Relaxed structures from a DFT study of Co on In's site in InSb (F-43m)

They can include metastable forms and reference structures, such as a clean host or a free molecule. Learned potentials proposed many of the starting structures, and made any amorphous part.

A periodic cell (CoIn26Sb27, charge -4, net moment 2 μB), relaxed in HSE06 with forces of up to 0.14 eV/Å left:
54
Lattice="9.7811 0 -9.7811 0 9.7811 -9.7811 9.7811 9.7811 0" pbc="T T T"
In 12.99 12.977 -19.505
In 16.35 16.353 -19.484
Sb 18.1 18.087 -18.091
Sb 11.307 11.26 -18.04
Sb 14.674 14.665 -17.944
In 9.842 12.976 -16.354
In 19.478 16.355 -16.357
In 16.361 19.492 -16.369
In 13.01 9.831 -16.332
In 16.271 13.029 -16.301
In 13.033 16.269 -16.308
Sb 11.417 8.149 -14.693
Sb 8.152 11.421 -14.69
Sb 14.683 11.384 -14.66
Sb 11.398 14.666 -14.667
Sb 17.947 14.66 -14.678
Sb 14.667 17.94 -14.674
In 9.78 9.78 -13.062
In 13.041 13.029 -13.072
In 16.285 16.272 -13.059
In 13.025 6.535 -13.022
In 16.326 9.811 -13.016
In 19.498 12.982 -12.998
In 9.865 16.356 -12.985
In 12.976 19.494 -12.977
Sb 11.42 4.853 -11.404
Sb 8.155 8.148 -11.408
Sb 14.708 8.15 -11.396
Sb 4.878 11.422 -11.41
Sb 11.417 11.424 -11.405
Sb 8.158 14.721 -11.405
Sb 14.665 14.66 -11.396
Sb 18.021 11.28 -11.319
Sb 11.257 18.091 -11.233
In 12.99 16.355 -9.858
Co 9.762 0.111 -9.795
In 9.777 6.487 -9.785
In 6.504 9.781 -9.779
In 13.048 9.774 -9.793
In 16.344 12.983 -9.841
In 9.772 13.066 -9.789
Sb 8.159 4.854 -8.14
Sb 4.875 8.151 -8.14
Sb 11.415 8.153 -8.144
Sb 8.161 11.425 -8.141
Sb 14.697 11.416 -8.141
Sb 11.419 14.713 -8.141
In 3.256 3.271 -6.523
In 6.544 6.536 -6.532
In 9.771 9.776 -6.508
Sb 4.903 4.926 -4.877
Sb 11.422 11.418 -4.859
Sb 8.17 8.15 -4.848
In 6.529 3.276 -3.255

A periodic cell (CoIn26Sb27, charge -3, net moment 1 μB), relaxed in HSE06:
54
Lattice="9.7811 0 -9.7811 0 9.7811 -9.7811 9.7811 9.7811 0" pbc="T T T"
In 12.996 12.986 -19.509
In 16.353 16.359 -19.49
Sb 18.084 18.085 -18.077
Sb 11.312 11.284 -18.031
Sb 14.676 14.67 -17.949
In 19.487 16.359 -16.356
In 16.355 19.493 -16.362
In 13.012 9.829 -16.331
In 9.835 12.987 -16.346
In 16.278 13.037 -16.298
In 13.039 16.277 -16.303
Sb 11.422 8.149 -14.691
Sb 8.148 11.42 -14.689
Sb 14.682 11.381 -14.661
Sb 11.393 14.67 -14.666
Sb 17.947 14.666 -14.68
Sb 14.668 17.937 -14.674
In 9.781 9.778 -13.062
In 13.043 13.037 -13.065
In 16.287 16.279 -13.056
In 13.027 6.527 -13.025
In 16.33 9.814 -13.011
In 19.501 12.985 -13.002
In 6.533 13.055 -13.03
In 9.857 16.36 -12.985
In 12.984 19.494 -12.985
Sb 11.415 4.856 -11.407
Sb 8.155 8.148 -11.408
Sb 14.701 8.146 -11.408
Sb 4.876 11.42 -11.413
Sb 11.417 11.414 -11.41
Sb 8.16 14.715 -11.403
Sb 14.663 14.666 -11.396
Sb 18.024 11.287 -11.317
Sb 11.271 18.084 -11.252
Co 9.773 0.087 -9.789
In 9.78 6.49 -9.782
In 6.503 9.778 -9.78
In 13.055 9.774 -9.788
In 16.34 12.985 -9.839
In 9.776 13.055 -9.786
In 12.991 16.358 -9.85
Sb 8.155 4.856 -8.146
Sb 4.874 8.15 -8.138
Sb 11.413 8.151 -8.148
Sb 8.154 11.414 -8.143
Sb 14.694 11.416 -8.141
Sb 11.412 14.71 -8.148
In 6.54 6.528 -6.531
In 9.775 9.774 -6.503
In 13.034 13.051 -6.526
Sb 4.9 4.914 -4.881
Sb 8.157 8.147 -4.856
Sb 11.421 11.417 -4.865

A periodic cell (CoIn26Sb27, charge +2, net moment 2 μB), relaxed in HSE06:
54
Lattice="9.7811 0 -9.7811 0 9.7811 -9.7811 9.7811 9.7811 0" pbc="T T T"
In 13.004 13 -19.534
Sb 11.296 11.266 -18.05
Sb 18.003 18.029 -18.008
Sb 14.665 14.645 -17.946
In 9.757 6.579 -16.318
In 6.536 9.777 -16.309
In 13.01 9.847 -16.334
In 9.815 12.997 -16.339
In 16.305 13.057 -16.307
In 13.042 16.294 -16.301
Sb 11.415 8.154 -14.677
Sb 8.145 11.411 -14.673
Sb 14.671 11.398 -14.671
Sb 11.396 14.646 -14.675
Sb 17.947 14.645 -14.666
Sb 14.671 17.911 -14.67
In 13.037 6.544 -13.034
In 3.251 9.779 -13.026
In 9.774 9.796 -13.043
In 16.329 9.841 -13.014
In 19.549 13.002 -13.002
In 13.036 13.056 -13.037
In 16.304 16.292 -13.037
Sb 11.414 4.859 -11.409
Sb 8.152 8.129 -11.411
Sb 14.679 8.15 -11.412
Sb 4.89 11.41 -11.417
Sb 11.404 11.403 -11.405
Sb 14.675 14.645 -11.394
Sb 8.154 14.699 -11.407
Sb 18.039 11.271 -11.306
Sb 11.335 18.03 -11.34
In 9.782 6.513 -9.782
In 3.241 6.58 -9.796
In 6.52 9.796 -9.79
In 13.04 9.794 -9.776
In 16.341 13.002 -9.787
In 9.777 13.075 -9.784
Co 9.776 19.515 -9.783
In 16.322 6.577 -9.75
Sb 11.41 8.127 -8.15
Sb 8.155 11.402 -8.156
Sb 11.403 14.695 -8.156
Sb 8.158 4.858 -8.146
Sb 4.887 8.155 -8.145
Sb 14.669 11.404 -8.143
In 3.256 3.298 -6.524
In 6.531 6.542 -6.525
In 9.786 9.794 -6.521
Sb 4.891 4.899 -4.89
Sb 8.149 8.15 -4.881
Sb 11.418 11.406 -4.893
In 6.529 3.298 -3.253
In 9.814 6.576 -3.24

A periodic cell (CoIn26Sb27, net moment 2 μB), relaxed in DD-RSH-CAM:
54
Lattice="9.7811 0 -9.7811 0 9.7811 -9.7811 9.7811 9.7811 0" pbc="T T T"
In 13.001 13.013 -19.528
In 16.318 16.33 -19.524
Sb 11.313 11.318 -18.03
Sb 17.982 17.98 -17.979
Sb 14.661 14.657 -17.945
In 13.004 9.842 -16.339
In 9.817 13.014 -16.342
In 16.293 13.051 -16.295
In 13.044 16.302 -16.3
In 19.528 16.33 -16.315
In 16.326 19.556 -16.322
Sb 11.417 8.152 -14.691
Sb 8.154 11.415 -14.68
Sb 14.669 11.391 -14.673
Sb 11.399 14.657 -14.681
Sb 17.94 14.658 -14.664
Sb 14.67 17.936 -14.672
In 9.786 9.784 -13.051
In 13.042 6.545 -13.037
In 16.337 9.844 -13.005
In 19.529 13.018 -13.003
In 6.53 13.057 -13.033
In 13.049 13.051 -13.049
In 9.822 16.33 -13.024
In 16.299 16.304 -13.043
In 13.021 19.556 -13.017
Sb 11.418 4.876 -11.417
Sb 8.153 8.146 -11.409
Sb 14.693 8.153 -11.413
Sb 4.884 11.415 -11.409
Sb 11.412 11.41 -11.412
Sb 8.155 14.69 -11.408
Sb 14.678 14.658 -11.4
Sb 11.365 17.981 -11.358
Sb 18.023 11.329 -11.318
In 9.781 6.508 -9.78
In 6.513 9.785 -9.776
In 13.05 9.784 -9.783
In 16.339 13.017 -9.81
In 9.783 13.057 -9.779
In 13.028 16.33 -9.811
Co 9.774 19.505 -9.787
Sb 11.408 8.146 -8.153
Sb 14.679 11.413 -8.152
Sb 8.145 4.876 -8.143
Sb 4.873 8.153 -8.144
Sb 8.15 11.41 -8.149
Sb 11.41 14.687 -8.15
In 3.256 3.275 -6.522
In 6.526 6.545 -6.517
In 9.779 9.785 -6.509
Sb 4.892 4.894 -4.888
Sb 8.149 8.154 -4.866
Sb 11.409 11.414 -4.88

A periodic cell (CoIn26Sb27, charge -1, net moment 3 μB), relaxed in DD-RSH-CAM:
54
Lattice="9.7811 0 -9.7811 0 9.7811 -9.7811 9.7811 9.7811 0" pbc="T T T"
In 13.001 13.003 -19.532
In 16.318 16.327 -19.515
Sb 11.312 11.327 -18.033
Sb 17.981 17.994 -17.981
Sb 14.66 14.657 -17.948
In 13.002 9.838 -16.343
In 9.814 13.005 -16.343
In 16.292 13.046 -16.294
In 13.046 16.287 -16.297
In 19.518 16.327 -16.318
In 16.322 19.538 -16.32
Sb 11.412 8.159 -14.695
Sb 8.149 11.42 -14.682
Sb 14.669 11.393 -14.674
Sb 11.396 14.657 -14.681
Sb 17.944 14.659 -14.664
Sb 14.671 17.933 -14.672
In 9.782 9.781 -13.052
In 13.05 13.045 -13.05
In 13.042 6.546 -13.038
In 16.339 9.841 -13.002
In 19.532 13.01 -13.001
In 6.534 13.056 -13.031
In 9.831 16.328 -13.021
In 16.298 16.289 -13.044
In 13.025 19.538 -13.019
Sb 11.42 4.885 -11.419
Sb 8.151 8.147 -11.412
Sb 14.694 8.16 -11.41
Sb 4.883 11.42 -11.414
Sb 11.412 11.414 -11.413
Sb 8.157 14.701 -11.405
Sb 14.679 14.658 -11.397
Sb 11.366 17.994 -11.358
Sb 18.024 11.337 -11.316
In 9.782 6.505 -9.779
In 6.513 9.782 -9.78
In 13.051 9.782 -9.779
In 16.34 13.008 -9.807
In 9.782 13.053 -9.779
In 13.028 16.327 -9.821
Co 9.775 19.5 -9.787
Sb 11.408 14.699 -8.153
Sb 8.143 4.885 -8.14
Sb 11.411 8.148 -8.149
Sb 4.872 8.159 -8.149
Sb 8.15 11.414 -8.148
Sb 14.68 11.419 -8.146
In 3.253 3.274 -6.524
In 6.526 6.547 -6.516
In 9.782 9.783 -6.507
Sb 4.892 4.903 -4.888
Sb 8.153 8.161 -4.863
Sb 11.414 11.42 -4.877

A periodic cell (CoIn26Sb27, charge +2), relaxed in DD-RSH-CAM:
54
Lattice="9.7811 0 -9.7811 0 9.7811 -9.7811 9.7811 9.7811 0" pbc="T T T"
Sb 11.307 11.194 -18.048
Sb 14.654 14.634 -17.966
Sb 17.97 18.076 -17.979
In 9.764 6.591 -16.315
In 13.026 9.83 -16.311
In 9.812 12.98 -16.346
Sb 11.414 8.148 -14.658
Sb 8.144 11.417 -14.655
Sb 14.669 11.425 -14.678
Sb 17.944 14.631 -14.666
Sb 11.396 14.651 -14.673
Sb 14.665 17.887 -14.671
In 16.309 9.813 -13.064
In 13.042 6.526 -13.036
In 9.768 9.794 -13.036
In 13.031 13.059 -13.033
In 16.304 16.282 -13.039
Sb 11.405 4.847 -11.412
Sb 8.145 8.122 -11.419
Sb 14.676 8.141 -11.419
Sb 4.904 11.412 -11.441
Sb 11.402 11.398 -11.405
Sb 14.667 14.647 -11.386
Sb 8.168 14.717 -11.401
Sb 11.319 18.136 -11.371
Sb 18.047 11.176 -11.336
In 9.78 6.514 -9.795
In 3.208 6.62 -9.811
In 16.333 6.591 -9.75
In 6.52 9.793 -9.806
In 13.045 9.79 -9.788
In 3.212 12.971 -9.773
In 16.361 12.978 -9.785
In 9.779 13.07 -9.794
Co 9.751 19.483 -9.768
Sb 8.173 4.849 -8.162
Sb 11.414 8.121 -8.17
Sb 4.89 8.156 -8.16
Sb 8.155 11.398 -8.177
Sb 11.383 14.715 -8.178
Sb 14.664 11.401 -8.148
In 3.262 3.33 -6.563
In 9.794 9.793 -6.554
In 6.533 13.06 -6.555
In 6.504 0.019 -6.488
In 6.516 6.525 -6.547
In 13.04 6.506 -6.541
Sb 11.433 11.418 -4.951
Sb 4.894 4.891 -4.901
Sb 8.147 8.147 -4.934
In 3.27 0.029 -3.3
In 9.804 6.604 -3.256
In 6.538 3.32 -3.245
In 9.795 12.976 -3.242

A periodic cell (CoIn26Sb27, charge -2, net moment 2 μB), relaxed in DD-RSH-CAM:
54
Lattice="9.7811 0 -9.7811 0 9.7811 -9.7811 9.7811 9.7811 0" pbc="T T T"
In 13.003 12.993 -19.507
In 16.353 16.354 -19.477
Sb 18.057 18.072 -18.063
Sb 11.311 11.309 -18.033
Sb 14.667 14.664 -17.95
In 19.473 16.354 -16.357
In 16.349 19.492 -16.352
In 12.999 9.834 -16.345
In 9.837 12.993 -16.341
In 16.284 13.046 -16.285
In 13.051 16.283 -16.292
Sb 11.404 8.141 -14.705
Sb 8.139 11.413 -14.695
Sb 14.668 11.377 -14.674
Sb 11.394 14.664 -14.677
Sb 17.948 14.662 -14.668
Sb 14.672 17.94 -14.672
In 9.783 9.78 -13.063
In 13.058 13.046 -13.059
In 13.034 6.54 -13.032
In 16.346 9.846 -12.995
In 6.537 13.049 -13.027
In 19.501 12.987 -12.994
In 16.294 16.283 -13.049
In 9.87 16.353 -12.987
In 12.994 19.492 -12.991
Sb 11.417 4.863 -11.42
Sb 8.151 8.145 -11.412
Sb 14.703 8.146 -11.407
Sb 4.871 11.414 -11.423
Sb 11.413 11.413 -11.415
Sb 8.153 14.715 -11.409
Sb 14.675 14.662 -11.393
Sb 18.044 11.293 -11.296
Sb 11.285 18.07 -11.283
In 12.989 16.352 -9.864
Co 9.797 0.052 -9.768
In 9.782 6.491 -9.779
In 6.501 9.781 -9.779
In 13.062 9.779 -9.781
In 16.346 12.986 -9.839
In 9.78 13.065 -9.781
Sb 4.861 8.141 -8.156
Sb 11.407 14.711 -8.153
Sb 8.141 4.863 -8.144
Sb 11.411 8.144 -8.149
Sb 8.148 11.413 -8.147
Sb 14.69 11.415 -8.14
In 6.533 6.54 -6.524
In 9.78 9.779 -6.496
In 13.028 13.05 -6.53
Sb 4.891 4.898 -4.889
Sb 8.156 8.146 -4.853
Sb 11.42 11.414 -4.866

A periodic cell (CoIn26Sb27, charge -2, net moment 2 μB), relaxed in DD-RSH-CAM:
54
Lattice="9.7811 0 -9.7811 0 9.7811 -9.7811 9.7811 9.7811 0" pbc="T T T"
In 13.019 13.015 -19.528
In 16.33 16.331 -19.521
Sb 11.335 11.343 -18.009
Sb 17.991 18.027 -17.996
Sb 14.675 14.669 -17.937
In 13.011 9.819 -16.332
In 9.817 13.015 -16.324
In 16.287 13.036 -16.294
In 13.041 16.284 -16.301
In 19.509 16.329 -16.34
In 16.316 19.538 -16.324
Sb 11.41 8.149 -14.694
Sb 8.149 11.418 -14.679
Sb 14.675 11.391 -14.667
Sb 11.406 14.669 -14.667
Sb 17.943 14.666 -14.671
Sb 14.671 17.938 -14.672
In 9.783 9.777 -13.052
In 13.048 13.036 -13.055
In 16.292 16.282 -13.052
In 13.037 6.535 -13.036
In 16.335 9.818 -13.006
In 19.523 13.006 -13.015
In 6.532 13.053 -13.032
In 9.825 16.331 -13.01
In 13.022 19.539 -13.025
Sb 11.417 4.873 -11.417
Sb 8.151 8.144 -11.412
Sb 14.691 8.154 -11.408
Sb 4.886 11.418 -11.412
Sb 11.416 11.411 -11.41
Sb 8.159 14.698 -11.403
Sb 14.673 14.666 -11.4
Sb 18.018 11.336 -11.323
Sb 11.351 18.027 -11.348
In 9.782 6.5 -9.78
Co 0.006 9.771 -9.775
In 6.513 9.777 -9.778
In 13.049 9.777 -9.782
In 9.781 13.049 -9.78
In 16.326 13.005 -9.818
In 13.006 16.328 -9.83
Sb 11.411 14.7 -8.151
Sb 8.145 4.873 -8.143
Sb 4.872 8.15 -8.15
Sb 11.412 8.149 -8.148
Sb 8.152 11.411 -8.144
Sb 14.681 11.42 -8.146
In 6.528 6.535 -6.522
In 9.779 9.777 -6.509
In 13.029 13.048 -6.53
Sb 4.892 4.9 -4.888
Sb 8.155 8.154 -4.866
Sb 11.416 11.42 -4.878

A periodic cell (CoIn26Sb27, charge -4), relaxed in DD-RSH-CAM:
54
Lattice="9.7811 0 -9.7811 0 9.7811 -9.7811 9.7811 9.7811 0" pbc="T T T"
In 12.978 12.968 -19.516
In 16.331 16.364 -19.458
Sb 11.223 11.266 -18.117
Sb 17.963 18.128 -17.985
Sb 14.663 14.632 -17.946
In 12.96 9.869 -16.383
In 9.827 12.97 -16.362
In 19.426 16.359 -16.371
In 16.277 13.018 -16.282
In 13.021 16.241 -16.317
In 16.272 19.541 -16.284
Sb 11.389 8.16 -14.719
Sb 8.133 11.436 -14.661
Sb 14.682 11.352 -14.66
Sb 11.392 14.635 -14.674
Sb 17.966 14.633 -14.656
Sb 14.669 17.885 -14.676
In 9.78 9.78 -13.055
In 13.057 13.018 -13.067
In 16.297 16.234 -13.052
In 13.067 19.54 -13.066
In 13.031 6.567 -13.043
In 19.499 12.939 -12.98
In 9.883 16.366 -13.002
In 16.394 9.867 -12.943
Sb 11.427 4.868 -11.433
Sb 8.15 8.134 -11.414
Sb 14.704 8.165 -11.393
Sb 4.905 11.437 -11.423
Sb 11.413 11.418 -11.399
Sb 14.692 14.632 -11.385
Sb 8.184 14.77 -11.373
Sb 11.369 18.121 -11.375
Sb 18.145 11.25 -11.193
In 12.985 16.354 -9.912
In 9.779 6.476 -9.782
In 6.513 9.78 -9.78
In 13.053 9.781 -9.775
In 16.362 12.942 -9.841
In 9.788 13.08 -9.773
Co 9.8 19.389 -9.769
Sb 4.85 8.161 -8.169
Sb 11.403 14.78 -8.161
Sb 8.129 4.87 -8.132
Sb 11.413 8.141 -8.147
Sb 8.166 11.418 -8.145
Sb 14.672 11.44 -8.125
In 13.002 13.096 -6.557
In 6.522 6.569 -6.525
In 9.789 9.781 -6.502
Sb 4.894 4.924 -4.886
Sb 11.441 11.438 -4.883
Sb 8.17 8.168 -4.849
In 6.557 3.333 -3.224

A periodic cell (CoIn26Sb27, charge -4, net moment 2 μB), relaxed in DD-RSH-CAM with forces of up to 0.12 eV/Å left:
54
Lattice="9.7811 0 -9.7811 0 9.7811 -9.7811 9.7811 9.7811 0" pbc="T T T"
In 12.999 12.994 -19.53
In 16.311 16.341 -19.483
Sb 18.027 18.058 -18.063
Sb 11.327 11.329 -18.013
Sb 14.665 14.652 -17.937
In 12.996 9.828 -16.343
In 9.81 12.994 -16.34
In 16.272 13.015 -16.298
In 13.025 16.266 -16.315
In 19.453 16.351 -16.349
In 16.341 19.507 -16.345
Sb 11.394 8.158 -14.7
Sb 8.135 11.429 -14.675
Sb 14.683 11.366 -14.658
Sb 17.949 14.638 -14.663
Sb 11.402 14.651 -14.677
Sb 14.669 17.926 -14.683
In 9.767 9.784 -13.062
In 13.042 13.015 -13.069
In 16.289 16.267 -13.055
In 13.025 6.555 -13.042
In 16.357 9.842 -12.98
In 19.509 12.964 -12.984
In 9.856 16.338 -13.029
In 13.009 19.504 -13.003
Sb 11.425 4.872 -11.419
Sb 8.153 8.145 -11.409
Sb 14.701 8.162 -11.398
Sb 4.886 11.428 -11.421
Sb 11.411 11.419 -11.4
Sb 14.684 14.634 -11.394
Sb 8.168 14.75 -11.391
Sb 18.074 11.269 -11.264
Sb 11.296 18.043 -11.321
In 13.006 16.346 -9.881
In 9.773 6.481 -9.789
In 6.504 9.784 -9.792
In 13.047 9.777 -9.783
In 16.358 12.965 -9.826
In 9.773 13.068 -9.79
Co 0.063 9.771 -9.739
Sb 4.866 8.161 -8.162
Sb 11.407 14.74 -8.156
Sb 8.143 4.875 -8.133
Sb 11.412 8.148 -8.149
Sb 8.165 11.421 -8.147
Sb 14.68 11.425 -8.128
In 3.241 3.303 -6.534
In 6.523 6.558 -6.529
In 9.782 9.778 -6.511
Sb 4.902 4.932 -4.878
Sb 8.167 8.167 -4.854
Sb 11.435 11.423 -4.872
In 6.54 3.308 -3.237

A periodic cell (CoIn26Sb27, charge -3, net moment 1 μB), relaxed in DD-RSH-CAM:
54
Lattice="9.7811 0 -9.7811 0 9.7811 -9.7811 9.7811 9.7811 0" pbc="T T T"
In 12.99 12.987 -19.503
In 16.349 16.347 -19.474
Sb 11.293 11.29 -18.05
Sb 18.062 18.068 -18.06
Sb 14.668 14.661 -17.949
In 9.841 12.988 -16.353
In 19.473 16.35 -16.351
In 16.354 19.491 -16.353
In 12.993 9.846 -16.35
In 16.272 13.035 -16.292
In 13.042 16.275 -16.301
Sb 11.414 8.149 -14.707
Sb 8.146 11.424 -14.696
Sb 14.676 11.373 -14.667
Sb 11.395 14.662 -14.675
Sb 17.944 14.658 -14.672
Sb 14.667 17.939 -14.675
In 9.78 9.78 -13.07
In 13.05 13.035 -13.07
In 16.289 16.281 -13.053
In 13.031 6.545 -13.031
In 16.345 9.837 -12.996
In 19.501 12.991 -12.992
In 6.536 13.054 -13.027
In 9.873 16.347 -12.989
In 12.993 19.491 -12.985
Sb 11.425 4.865 -11.414
Sb 14.716 8.146 -11.402
Sb 8.153 8.15 -11.409
Sb 4.87 11.425 -11.414
Sb 11.416 11.417 -11.413
Sb 8.158 14.722 -11.405
Sb 14.671 14.658 -11.398
Sb 18.043 11.297 -11.298
Sb 11.288 18.069 -11.275
In 12.996 16.35 -9.864
Co 9.775 0.042 -9.787
In 9.779 6.488 -9.783
In 6.496 9.78 -9.78
In 13.059 9.775 -9.79
In 16.35 12.991 -9.839
In 9.775 13.059 -9.787
Sb 8.148 4.866 -8.135
Sb 4.859 8.15 -8.145
Sb 11.415 8.151 -8.146
Sb 8.152 11.417 -8.143
Sb 14.697 11.417 -8.14
Sb 11.411 14.714 -8.149
In 3.253 3.272 -6.526
In 6.535 6.546 -6.526
In 9.774 9.776 -6.498
Sb 4.901 4.914 -4.88
Sb 11.422 11.417 -4.859
Sb 8.163 8.147 -4.841

A periodic cell (CoIn26Sb27, charge -3, net moment 3 μB), relaxed in DD-RSH-CAM:
54
Lattice="9.7811 0 -9.7811 0 9.7811 -9.7811 9.7811 9.7811 0" pbc="T T T"
In 13.016 13.013 -19.531
In 16.327 16.327 -19.522
Sb 11.336 11.341 -18.008
Sb 17.993 18.031 -17.998
Sb 14.674 14.671 -17.933
In 13.009 9.815 -16.333
In 9.813 13.013 -16.326
In 16.282 13.032 -16.299
In 13.036 16.284 -16.306
In 19.508 16.326 -16.344
In 16.316 19.539 -16.326
Sb 11.412 8.15 -14.691
Sb 8.152 11.419 -14.675
Sb 14.677 11.392 -14.665
Sb 11.41 14.671 -14.667
Sb 17.943 14.667 -14.672
Sb 14.67 17.941 -14.672
In 9.78 9.774 -13.053
In 13.043 13.032 -13.06
In 16.286 16.278 -13.057
In 13.036 6.534 -13.037
In 16.331 9.812 -13.01
In 19.52 13.004 -13.018
In 6.53 13.053 -13.033
In 9.824 16.328 -13.011
In 13.02 19.539 -13.024
Sb 11.419 4.875 -11.415
Sb 8.151 8.145 -11.411
Sb 14.694 8.157 -11.403
Sb 4.89 11.42 -11.408
Sb 11.417 11.413 -11.408
Sb 8.163 14.698 -11.399
Sb 14.672 14.667 -11.399
Sb 18.019 11.333 -11.323
Sb 11.349 18.032 -11.345
In 9.777 6.498 -9.784
Co 0.003 9.772 -9.777
In 6.511 9.775 -9.779
In 13.047 9.778 -9.784
In 9.781 13.047 -9.781
In 16.325 13.004 -9.821
In 13.002 16.327 -9.83
Sb 8.147 4.875 -8.141
Sb 4.875 8.151 -8.146
Sb 11.413 8.154 -8.148
Sb 8.155 11.414 -8.142
Sb 14.685 11.423 -8.143
Sb 11.417 14.701 -8.145
In 6.528 6.535 -6.522
In 9.778 9.779 -6.511
In 13.031 13.045 -6.529
Sb 4.897 4.904 -4.884
Sb 8.162 8.158 -4.863
Sb 11.42 11.423 -4.873

A periodic cell (CoIn26Sb27, charge +2, net moment 2 μB), relaxed in DD-RSH-CAM with forces of up to 0.10 eV/Å left:
54
Lattice="9.7811 0 -9.7811 0 9.7811 -9.7811 9.7811 9.7811 0" pbc="T T T"
In 13.006 13.007 -19.533
In 16.316 16.349 -19.526
Sb 11.314 11.298 -18.032
Sb 17.977 17.996 -17.978
Sb 14.663 14.644 -17.947
In 9.751 6.569 -16.312
In 6.531 9.775 -16.305
In 13.011 9.85 -16.333
In 9.816 13.005 -16.335
In 16.305 13.055 -16.306
In 13.04 16.295 -16.303
Sb 11.416 8.154 -14.681
Sb 8.145 11.41 -14.674
Sb 14.67 11.396 -14.672
Sb 11.397 14.645 -14.677
Sb 17.946 14.645 -14.665
Sb 14.671 17.91 -14.671
In 6.523 6.512 -13.036
In 13.038 6.548 -13.034
In 3.254 9.776 -13.031
In 9.775 9.795 -13.045
In 16.331 9.847 -13.013
In 19.541 13.01 -13.005
In 13.038 13.054 -13.036
In 9.819 16.348 -13.027
Sb 11.416 4.862 -11.414
Sb 8.153 8.131 -11.409
Sb 14.682 8.152 -11.412
Sb 4.888 11.411 -11.418
Sb 11.404 11.401 -11.405
Sb 14.677 14.644 -11.393
Sb 8.154 14.698 -11.407
Sb 11.366 17.996 -11.364
Sb 18.02 11.308 -11.322
In 9.781 6.51 -9.781
In 3.249 6.569 -9.805
In 6.517 9.796 -9.788
In 13.044 9.795 -9.775
In 16.338 13.01 -9.796
In 9.779 13.075 -9.782
Co 9.775 19.51 -9.785
Sb 11.408 8.13 -8.152
Sb 8.155 11.401 -8.156
Sb 11.405 14.695 -8.155
Sb 8.152 4.86 -8.143
Sb 4.884 8.154 -8.145
Sb 14.671 11.406 -8.143
In 3.255 3.296 -6.524
In 6.531 6.546 -6.524
In 9.786 9.794 -6.518
Sb 4.89 4.899 -4.891
Sb 8.15 8.152 -4.877
Sb 11.417 11.407 -4.89
In 6.529 3.298 -3.253
